Computed values

[hybrid DFT (HSE06)] BaAg2O2 (I41/amd): volume = 18.8 Å³ per atom
[rVV10] Sn₂MoS₃Te₃ (P3m1): bulk modulus = 35 GPa
[DFT-PBEsol] ordered HgS₀.₄Se₀.₄Te₀.₂ (Imm2): volume = 28.5 Å³ per atom
[r2SCAN+SOC] CaWS4 (I41/a): theoretical smallest direct gap = 1.195 eV
[PBEsol+U] calcium metatantalate (C2/m) (remark: doubtful): hole mass (harmonic mean over directions) = 1.371 m_e
[DFT (r2SCAN)] c-boron nitride, +2.4% uniaxial strain along [111]: theoretical smallest direct gap = 8.756 eV; vs experimental value: BN (hexagonal (layered), P63/mmc): smallest direct gap = 6.42 eV (film, 300 K, photocurrent excitation spectroscopy)
[PBEsol+D3] ordered Cd₀.₂₅Zn₀.₇₅Se₀.₅Te₀.₅ (P3m1): theoretical band gap = 0.00 eV
[DFT-PBEsol] LiAsF6 (Fm-3m): lowest optical phonon at the zone centre (negative if imaginary) = -48.27 cm⁻¹
[DFT-PBEsol] LiNbIrIn (F-43m): volume = 15.6 Å³ per atom
[DFT-PBEsol] MgZnGeO₄ (Cmc2₁) (remark: doubtful: the cell and its end members may not have kept one structure): energy of mixing from Mg2GeO4 and Zn2GeO4 in the Cmc21 structure = 3.236 meV/atom
[DFT-PBEsol] Cd2MgSeTe2 (Imm2): lowest optical phonon at the zone centre (negative if imaginary) = 33.88 cm⁻¹
[DFT-PBEsol] Rb3Sc3TeSe5 (Cm): volume = 27.6 Å³ per atom
[DFT (LDA)] ordered YClI₁.₅Br₀.₅ (P1): lowest optical phonon at the zone centre (negative if imaginary) = 36.97 cm⁻¹
[PBEsol+U] Cu2ZnSnSe4 (I-42m), -1.6% uniaxial strain along [110] (remark: doubtful: so small a gap may close between the k-points): theoretical band gap = 0.05 eV; vs experimental value: unstrained Cu2ZnSnSe4 (kesterite, I-4): band gap = 1.0 eV (approximate value)
[HLE17] HfWS₂Te₂ (P6̄m2): theoretical band gap = 0.00 eV
[DFT-PBEsol] Cd₅MgSTe₅ (P3m1) (remark: doubtful): mean lattice thermal conductivity at 300 K = 2.886 W/(m K), lattice thermal conductivity across the c axis at 300 K = 3.177 W/(m K), mean lattice thermal conductivity at 300 K with a single isotope of each element = 2.917 W/(m K)